{"formula": "Li₂TiO₃ (lithium metatitanate)", "sg": "Imm2, #44", "xc": "r2SCAN, on the structure from HSE06", "ε∞ (r2SCAN)": 4.54}
{"formula": "Li2WO4", "sg": "P21/c", "xc": "HSE06", "calculated VBM–CBM gap [eV]": 4.74, "measured": "Li2WO4 (R-3): optical gap = 3.5 eV (indirect-transition Tauc fit, Kubelka-Munk Tauc plot)"}
{"formula": "alpha-zirconium nitride iodide", "sg": "Pmmn, #59", "xc": "r2SCAN+D4", "electron effective mass for density of states calculations [m_e]": 1.24, "minimum energy separation to the next conduction band for states near the CBM [eV]": 1.68, "smallest principal value of the conduction-band effective mass tensor [m_e]": 0.31, "vertical energy gap from the conduction band edge to the next band up [eV]": 1.79, "DOS effective mass md* for holes [m_e]": 0.75, "minimum splitting between the top two valence bands near the VBM [eV]": 0.15}
{"formula": "RbNbS3", "sg": "Cmc21", "xc": "r2SCAN+rVV10", "magnetic moment [μB per atom]": 0.00}
{"formula": "CaLaBi", "sg": "I4/mmm, #139", "xc": "isotropic Eliashberg theory in PBEsol", "superconducting critical temperature Tc from the isotropic Eliashberg equations [K]": 0.0}
{"formula": "RbPtSb", "sg": "P2₁/c, #14", "xc": "r2SCAN+rVV10", "volume per atom [Å^3/atom]": 30.6}
{"formula": "SrAg₂", "sg": "P6/mmm, #191", "xc": "r2SCAN+rVV10", "calculated density [g/cc]": 6.48, "crystal binding energy relative to isolated atoms [eV per atom]": 3.00, "density of states at the Fermi energy [per eV per atom]": 0.352}
{"formula": "NbO₂(ClO₂)", "sg": "Cc, #9", "xc": "r2SCAN+rVV10", "low-frequency dielectric constant": 59.6}
{"formula": "HfNb3GaC3", "sg": "P3m1", "xc": "r2SCAN", "minimum plasma frequency over all directions [eV]": 0.63, "largest principal plasma frequency [eV]": 1.04, "√⟨v_F²⟩ [10⁵ m/s]": 2.74, "resistivity–mean free path product [10⁻¹⁶ Ω m²]": 167.1, "minimum ρλ over the transport axes [10⁻¹⁶ Ω m²]": 135.7, "ρ × λ (worst-case axis) [10⁻¹⁶ Ω m²]": 311.4}
{"formula": "BaPdTe", "sg": "P-6m2, #187", "xc": "r2SCAN+rVV10", "magnetic moment [μB per atom]": 0.00}
{"formula": "KPt₂", "sg": "Pmma, #51", "case": "wavelength: 633, thickness: 10", "xc": "PBEsol", "CIELAB b*": 4, "CIE 1976 a,b chroma": 4, "solar absorptivity of a planar surface [%]": 39, "visible light transmission (VLT) at 10 nm film thickness [%]": 53, "width of the photon-energy interval showing hyperbolic behaviour [eV]": 3.23, "polarization contrast in reflectance at 633 nm [points]": 62}
{"formula": "Pb₂V₂O₇ (lead pyrovanadate)", "sg": "C2/c, #15", "xc": "r2SCAN+rVV10", "volume per atom [Å^3/atom]": 14.5, "measured": "Pb2V2O7 (P21/c): volume = 14.87 Å³/atom (diffraction)"}
{"formula": "CaNiAs", "sg": "P6₃/mmc, #194", "xc": "r2SCAN", "heat of formation [eV per atom]": -0.91}
{"formula": "K₃Ag₂Au₂Se₂", "sg": "P-3m1, #164", "xc": "r2SCAN", "magnetic moment [μB per atom]": 0.00}
{"formula": "Mg2Be2As3", "sg": "R-3m", "xc": "r2SCAN", "volume per atom [Å^3/atom]": 17.2}
{"formula": "VPdAu", "sg": "Pnma, #62", "xc": "a learned potential, quasi-harmonic to first order, on a structure that the potential relaxed and DFT didn't", "average linear thermal expansion coefficient at room temperature (machine-learning potential) [ppm/K]": 11.2, "mean αL (ML potential, 300–1000 K) [ppm/K]": 11.6, "average Grüneisen parameter at room temperature from a machine-learning potential": 2.38, "αV KT (300 K, ML potential) [MPa/K]": 6.33, "axial thermal expansivity along a at room temperature using a machine-learned force field [ppm/K]": 16.2, "linear thermal expansivity parallel to b at room temperature (machine-learned force field) [ppm/K]": 5.5}
{"formula": "CaPd3B", "sg": "Pm-3m", "xc": "r2SCAN", "width of the photon-energy interval showing hyperbolic behaviour [eV]": 0.00, "CIE 1976 a,b chroma": 6, "CIE L*": 82, "a*": -3, "CIELAB b*": 5, "minimum principal-axis plasma energy ħω_p,min [eV]": 3.98}
{"formula": "La₅Ge₃P", "sg": "P6₃/mcm, #193", "xc": "r2SCAN+rVV10", "calculated density [g/cc]": 6.03, "ΔE vs. competing phases [meV atom⁻¹]": 91, "crystal binding energy relative to isolated atoms [eV per atom]": 5.17, "density of states at the Fermi energy [per eV per atom]": 0.06}
{"formula": "Cu₄TiTe₄", "sg": "I-42m, #121", "xc": "r2SCAN", "volume per atom [Å^3/atom]": 23.8}
{"formula": "KSm2Hg2Tl", "sg": "P4/mmm", "xc": "r2SCAN", "heat of formation [eV per atom]": -0.43}
{"formula": "Li2CdSe2", "sg": "P-4m2", "xc": "r2SCAN+rVV10", "calculated density [g/cc]": 4.31, "ΔE vs. competing phases [meV atom⁻¹]": 67, "crystal binding energy relative to isolated atoms [eV per atom]": 3.07}
{"formula": "Sc2B2O5F2", "sg": "Cmmm", "xc": "r2SCAN", "calculated density [g/cc]": 2.86, "crystal binding energy relative to isolated atoms [eV per atom]": 6.64}
{"formula": "Pb2P2Se6", "sg": "R-3", "xc": "r2SCAN+rVV10", "largest principal effective mass of holes [m_e]": 0.76, "VB1–VB2 splitting at the VBM [eV]": 0.44, "minimum energy separation to the next conduction band for states near the CBM [eV]": 0.80, "minimum splitting between the top two valence bands near the VBM [eV]": 0.26, "mean in-plane effective mass of holes mh* [m_e]": 0.76}
{"formula": "Li₂ThMoN₄", "sg": "I-42m, #121", "xc": "r2SCAN", "volume per atom [Å^3/atom]": 12.1}